Computed values

Calculations on ordered W$_{0.75}$Mo$_{0.25}$C (Amm2) with DFT (PBE) yield a volume of 10.5 Å³ per atom. Calculations on ScTiBiAlO$_6$ (R3) (-1.6% biaxial strain parallel to (0001)) with CHGNet 0.3.0 (machine-learned potential) yield a volume of 11.6 Å³ per atom. With r2SCAN+rVV10, we obtain for S (R$\bar{3}$m) a volume of 16.7 Å³ per atom. When S (Fddd) is measured, the volume is 25.78 Å³/atom (diffraction). Calculations on ordered Ca$_{0.5}$Sr$_{0.5}$RuO$_3$ (Amm2) with MACE-MPA-0 (machine-learned potential) yield a volume of 12.0 Å³ per atom.